Calculated properties

In the lab, SiO2 (P42/mnm) shows an optical gap of 8.75 eV (single crystal, 290 K, optical absorption threshold).
Q: What does DFT-HSE06 give for SiO2 [P21/c]?
A: The theoretical lowest direct bandgap is 7.381 eV.